Calculations on ordered Cd0.4Zn0.6O in Imm2, No. 44 with DFT-PBE yield a volume of 14.0 Å³ per atom.
With vdW-DF-cx, we obtain for AgSbCl4 in C2/m, No. 12 ((100) biaxial strain, ε = +3%) a volume of 27.6 Å³ per atom.
Calculations on NaAuRe2O8 in I-4, No. 82 (external pressure of 1.5 GPa) with DFT-r2SCAN yield a volume of 13.5 Å³ per atom.
With DFT (LDA), we obtain for Sn4S2SeTe in Pm, No. 6 a volume of 25.9 Å³ per atom.
Experiment gives unstrained BaTiO3 (R3m) a volume of 12.85 Å³/atom (diffraction). Calculations on rhombohedral BaTiO3 in R3m (+3% biaxial strain in the (0001) plane) with DFT-PBEsol yield a volume of 13.5 Å³ per atom.
Measurements on LaSe (Fm-3m) find a volume of 27.82 Å³/atom (diffraction). Calculations on rock-salt LaSe in Fm-3m, No. 225 with DFT-r2SCAN yield a volume of 28.4 Å³ per atom.
With MACE-MPA-0 (machine-learned potential), we obtain for CaPbNb2O6 in P4/mmm, No. 123 a volume of 13.5 Å³ per atom.
Calculations on Mn2FeCo in P4/mmm (-2% uniaxial strain along [001]) with MEAM (force field) yield a volume of 11.6 Å³ per atom.
With DFT (LDA), we obtain for CaPt5 in P6/mmm, No. 191 a volume of 17.4 Å³ per atom.
With PET-MAD-S 1.6 (machine-learned potential), we obtain for Al2NP in R3m a volume of 14.9 Å³ per atom.
In the lab, BaSe (Fm-3m) at ambient pressure shows a volume of 35.94 Å³/atom (diffraction). With r2SCAN+D3(BJ), we obtain for BaSe in P63/mmc, No. 194 (under a pressure of 0.5 GPa, initially wurtzite-type) a volume of 43.7 Å³ per atom.
With DFT-PBEsol, we obtain for Ta3VC4 in C2/m, No. 12 (R-3m atomic arrangement) a volume of 10.5 Å³ per atom.
With revPBE, we obtain for CuScF4 in R-3m, No. 166 a volume of 12.8 Å³ per atom.
Calculations on Sn2GeSi2 in Imm2 with GFN1-xTB (tight binding) yield a volume of 26.4 Å³ per atom.
Experiment gives LiNbO3 (R-3) a volume of 11.26 Å³/atom (diffraction). Calculations on ilmenite-type LiNbO3 with DFT-r2SCAN yield a volume of 11.1 Å³ per atom.
Calculations on InGa2AlP4 in Cm with DFT-PBE yield a volume of 22.1 Å³ per atom.
With SevenNet-l3i5 (machine-learned potential), we obtain for In6As2PSb3 in P31m, No. 157 a volume of 32.5 Å³ per atom.
With PBE+U, we obtain for Sr2NiSn2O7 in P-421m, No. 113 a volume of 16.8 Å³ per atom.
As measured, GaN (P63mc) has a volume of 11.52 Å³/atom (diffraction). With GFN1-xTB (tight binding), we obtain for rock-salt GaN in Fm-3m a volume of 11.0 Å³ per atom.
Calculations on Ga3Al4P7 in R3m (R3m order with 29% unlike pairs) with MACE-MPA-0 (machine-learned potential) yield a volume of 20.8 Å³ per atom.
In experiments on ZnGeN2 (Pna21), the volume is 11.40 Å³/atom (diffraction). Calculations on ZnGeN2 in R3m with DFT-PBEsol yield a volume of 11.5 Å³ per atom.
In experiments on unstrained InAs (F-43m), the volume is 27.79 Å³/atom (diffraction). Calculations on zinc-blende InAs ((110) biaxial strain, ε = +2.25%) with PBEsol+D3(BJ)-ATM yield a volume of 28.2 Å³ per atom.
With PET-MAD-S 1.6 (machine-learned potential), we obtain for Zr2TaC3 in I4/mmm, No. 139 a volume of 12.4 Å³ per atom.
Calculations on Ba2LaTaO6 in R-3, No. 148 (uniaxial strain ∥ [0001]: -0.75%) with DFT-PBE yield a volume of 16.5 Å³ per atom.